[LDA+U] CoO3Zn (R-3, no. 148): magnetic moment per atom = 0.20 μ_B/atom
[GGA-PBE] CrNbO4 (I-4m2, no. 119): magnetic moment per atom = 0.50 μ_B/atom
[RPBE] La2BiFeO6 (P-6m2): magnetic moment per atom = 0.47 μ_B/atom
[GGA-PBEsol] Cl4CsMnRb (I4mm, no. 107), in the ferromagnetic phase: magnetic moment per atom = 0.71 μ_B/atom
[r²SCAN] NaB2VO6 (Pmn21): magnetic moment per atom = 0.00 μ_B/atom
[r²SCAN] Ge4SiSn2V (Pm, no. 6), in the unit cell of Sn2PbSiGe4: magnetic moment per atom = 0.16 μ_B/atom
[revPBE] O4TaTi (Cmmm, no. 65), in the unit cell of TaNbO4: magnetic moment per atom = 0.11 μ_B/atom
[LDA] BaO6Ti3 (P4/mmm, no. 123): magnetic moment per atom = 0.16 μ_B/atom
[GGA-PBEsol] Ca3Mn2O7 (Cmcm, no. 63), ε_biax = -3.6% in the (001) plane, all other strains zero: magnetic moment per atom = 0.50 μ_B/atom
[PBE+U] CrF6K2Rb (Fm-3m, no. 225): magnetic moment per atom = 0.30 μ_B/atom
[PW91] Fe3GaTi2 (P6_3/mmc, no. 194) (remark: doubtful): magnetic moment per atom = 0.56 μ_B/atom
[GGA-PBEsol] BaSSb2Ti2 (P4/mmm, no. 123): magnetic moment per atom = 0.28 μ_B/atom
[LDA] CrN2Ta (P4/mmm, no. 123), +1.5% (001) biaxial strain: magnetic moment per atom = 0.56 μ_B/atom
[GGA-PBE] 2H-AgNiO2 (P6_3/mmc, no. 194): magnetic moment per atom = 0.24 μ_B/atom
[r²SCAN] CrVO4-type O4PV, -0.75% (001) biaxial strain: magnetic moment per atom = 0.33 μ_B/atom
[LDA] Sc2CuS3Se (P-6m2), +1.5% uniaxial strain along [11-20], other dimensions held: magnetic moment per atom = 0.00 μ_B/atom
[HSEsol] CaMn2O4 (C2/c, no. 15): magnetic moment per atom = 0.00 μ_B/atom
[r²SCAN] Cl3RbV (P6_3/mmc, no. 194): magnetic moment per atom = 0.60 μ_B/atom
[GGA-PBEsol] Cr2Si (P-3m1), -2.4% biaxial strain in the (11-20) plane (remark: doubtful): magnetic moment per atom = 0.50 μ_B/atom
[GGA-PBE] MnHg2Ga2 (Fmmm), -3.6% biaxial strain in the (001) plane (remark: not the ground state): magnetic moment per atom = 0.20 μ_B/atom
[r²SCAN] Nb2VN3 (Immm): magnetic moment per atom = 0.28 μ_B/atom
[GGA-PBEsol] L12 MnNi3, -0.5% (111) biaxial strain: magnetic moment per atom = 1.12 μ_B/atom; vs experiment: unstrained MnNi3 (Cu3Au type (L1_2), Pm-3m): saturation moment per atom = 1.02 μB
[HSE06] F4MnSr (I4/mcm, no. 140): magnetic moment per atom = 0.83 μ_B/atom
[revTPSS] fct CoPt (remark: not the ground state): magnetic moment per atom = 0.00 μ_B/atom; vs experiment: net moment = 1.2 μB/atom
[LDA] CoCu2S4Si (I-42m, no. 121), at a pressure of 2.5 GPa: magnetic moment per atom = 0.00 μ_B/atom
[GGA-PBE] ilmenite-type MnO3Ti (remark: not the ground state): magnetic moment per atom = 1.00 μ_B/atom
[GGA-PBEsol] antiperovskite Fe3NNi, uniaxial [110] strain of +0.75%: magnetic moment per atom = 1.53 μ_B/atom; vs experiment: unstrained Fe3NNi (Pm-3m): saturation moment per atom = 1.44 μB
[BLYP] Fe4Pt (R-3m), on the lattice of Fe4Co: magnetic moment per atom = 2.14 μ_B/atom
[GGA-PBEsol] SeTeV, nanosheet, +0.75% in-plane uniaxial strain perpendicular to the shortest lattice vector: magnetic moment per atom = 0.30 μ_B/atom
[PBEsol0] GeMnO6Sr2 (P-3m1, no. 164), at a pressure of 6 GPa (remark: not the ground state): magnetic moment per atom = 0.30 μ_B/atom
[WC] Se4VW, nanosheet (remark: doubtful): magnetic moment per atom = 0.00 μ_B/atom
[GGA-PBEsol] Co2FeGa (Cmmm, no. 65), +2% (001) biaxial strain: magnetic moment per atom = 1.25 μ_B/atom; vs experiment: unstrained Co2FeGa (Fm-3m): net moment = 1.26 μB/atom